Simulation summary

r2SCAN+rVV10 run on Th2ZrH6 [I4/mmm] finished: volume = 12 Å³/atom
hybrid DFT (HSE06) run on Cu3AlS3 [R-3] finished: volume = 16 Å³/atom
r2SCAN+rVV10 run on NiFeOF3 [Pmn2_1] finished: volume = 11 Å³/atom
DFT-PBEsol run on RbNaBe2F6 [P21] finished: volume = 15 Å³/atom
DFT (r2SCAN) run on NbFeAs [Pnma] finished: volume = 15 Å³/atom
r2SCAN+rVV10 run on CdMnSe2 [Pna2_1] finished: volume = 26 Å³/atom
DFT (r2SCAN) run on La2NiMnO6 [Pmma] finished: volume = 12 Å³/atom
r2SCAN+rVV10 run on KVMoO6 [P1] finished: volume = 14 Å³/atom
DFT (r2SCAN) run on MnB2 (manganese diboride) [P6/mmm], without spin polarization finished: volume = 7 Å³/atom; vs experimental value: MnB2 (P6/mmm): volume 7.93 Å³/atom (diffraction)
DFT (r2SCAN) run on KAu3Sn2 [C2/c] finished: volume = 28 Å³/atom
r2SCAN+U run on KNaMn2O4 [Pm] finished: volume = 12 Å³/atom
hybrid DFT (HSE06) run on Ac3AgHfS7 [P6_3] finished: volume = 26 Å³/atom
HSE06+D3 run on Y2ZnTe4 [Fd-3m] finished: volume = 32 Å³/atom
HSEsol run on ordered Mg0.75Zn0.25Se [I-42m] finished: volume = 25 Å³/atom
DFT (r2SCAN) run on Pd4Sn7Bi [P-43m] finished: volume = 23 Å³/atom
DFT (r2SCAN) run on KLuHgTe3 [R-3m] finished: volume = 35 Å³/atom
DFT (r2SCAN) run on PbCoF8 [R-3] finished: volume = 12 Å³/atom
r2SCAN+U run on CuCoF6 [P2/c] finished: volume = 11 Å³/atom
DFT (r2SCAN) run on RuP4 [P-1] finished: volume = 16 Å³/atom
rev-vdW-DF2 run on LiGeP [P6_3mc] finished: volume = 19 Å³/atom
DFT (r2SCAN) run on Tl2AgGaF6 [Fm-3m] finished: volume = 16 Å³/atom
r2SCAN+rVV10 run on Fr3Bi2Cl9 [R3m] finished: volume = 33 Å³/atom
hybrid DFT (HSE06) run on CsAgTiO3 [C2/c] finished: volume = 20 Å³/atom
r2SCAN+rVV10 run on NaU3O8 [P-62m] finished: volume = 14 Å³/atom